Calculations on the (100) BPSe4 surface (I-4, No. 82) (11.2 Å thick film) with optB86b-vdW (remark: doubtful: it includes the strain energy of another functional's geometry) yield a surface energy of 0.44 J/m².
With GGA-PBEsol, we obtain for Cu2S2Se2SiZn (P1, No. 1) (remark: doubtful: it relaxed to a cell whose proportions differ from the given one's by over 8%) a volume of 19.0 Å³ per atom.
With r2SCAN+rVV10, we obtain for the (010) FeP4 surface (C2221, No. 20) (10.1 Å thick film) an ionization potential of 4.64 eV.
With HSE12, we obtain for Na2Li2V4SeS7 (Cm) (remark: doubtful: it includes the strain energy of another functional's geometry) an energy of mixing from NaLiV2S4 and NaLiV2Se4 in the P-3m1 structure of 4.916 meV/atom.
Calculations on a neutral Mg-on-Sn antisite defect (Mg(Sn)) in In2MgO6Sn (R3, No. 146) (relative to the pure elements, supercell of 40 atoms) with SCAN (remark: doubtful: it includes the strain energy of another functional's geometry) yield a formation energy of 2.41 eV.
With HSE, we obtain for a neutral Al vacancy (V(Al)) (5-fold site) in Ag4Al3La2Zn (C222, No. 21) (simulation box of 30 atoms) a density of states within about 0.4 eV of the Fermi level of 0.569 states/eV per atom.
With r²SCAN, we obtain for the (10-10) CrI6LiRb2 surface (P-3m1, No. 164) (6.8 Å thick film) a largest spin moment on one atom of 3.199 μB.
Calculations on GaAl3AsPSb2 (Cm) with r²SCAN yield a volume of 25.3 Å³ per atom.
Calculations on S substituting for Se (site 3 of 3) in In6GaTe4Se3 (Cm) (1 in 9) with HSE yield a substitution energy of 0.16 eV.
Calculations on a nanosheet of HfS6TaZr (P312, No. 149) (number of layers: 1) with HSE12s yield a density of states within about 0.2 eV of the Fermi level of 0.365 states/eV per atom.
With r²SCAN, we obtain for a neutral Cd-on-In antisite defect (Cd(In)) (site 2 of 2) in CdIn2O6Sn (R3, No. 146) (relative to the pure elements, supercell of 30 atoms) a formation energy of 3.18 eV.
With GGA-PBEsol, we obtain for Zn substituting for Ge in CaGeO3 perovskite (Pnma) (1 in 8) a substitution energy of 4.30 eV.
With r²SCAN, we obtain for SrMg2Zn2O5 (C2/m) a volume of 11.3 Å³ per atom.
Calculations on the (11-20) NiRhSb2Ti2 surface (R3m, No. 160) (4.2 Å thick film) with r²SCAN yield an electron affinity of 4.17 eV.
Calculations on Br4Cs2I2Sn (I4/mmm, No. 139) with DD-r2SCANH (remark: doubtful) yield a calculated widest gap near the Fermi level of 2.818 eV. Experimentally, Br4Cs2I2Sn (alloy, Fm-3m) has a band gap of 1.63 eV (film, from diffuse reflectance spectra).
Calculations on As on the N site (As(N)) (site 1 of 7) in Al8N7P (Cm, No. 8) (site fraction 1/14) with GGA-PBEsol (remark: doubtful: the cell isn't fully relaxed) yield a calculated widest gap near the Fermi level of 0.234 eV and a calculated gap between filled and empty levels of 0.234 eV.
Calculations on the (10-10) AlB6Hf2 surface (P6/mmm, No. 191) (4.6 Å thick film) with HSE yield a work function of 4.29 eV.
Calculations on the (010) Cd2HgSeTe2 surface (Cmc21, No. 36) (7.8 Å thick film) with GGA-PBEsol yield a surface energy of 0.20 J/m².
With HSE, we obtain for AsB5BiP2Sb (P1, No. 1) a density of 5.959 g/cm³, a mean distance to the nearest neighbour of 2.038 Å, a lattice constant a of 4.888 Å, a lattice constant b of 5.946 Å, a lattice constant c of 6.004 Å and a mean distance from Sb to its 4 nearest neighbours of 2.242 Å.
With r²SCAN, we obtain for the (110) In2SSe surface (Pmn21, No. 31) (7.6 Å thick film) an ionization potential of 5.80 eV.
Calculations on Mo on the Ta site (Mo(Ta)) in NiTa (P4/nmm, No. 129) (site fraction 1/16) with HSE yield a substitution energy of 1.00 eV.
With GGA-PBEsol, we obtain for the (001) C3Cr2Ta2 surface (C2/m, No. 12) (9.7 Å thick film) a calculated band gap of 0.00 eV.
Calculations on Nb on the In site (Nb(In)) in InPd3 (Pm-3m, No. 221) (site fraction 1/8) with r²SCAN (remark: doubtful) yield a substitution energy of -0.77 eV.
With MACE-MPA-0 (machine-learned potential), we obtain for a neutral O vacancy (V(O)) (site 3 of 4) in Mg3O7Zn4 (Imm2, No. 44) (relative to the pure elements, supercell of 28 atoms) a formation energy of 4.73 eV.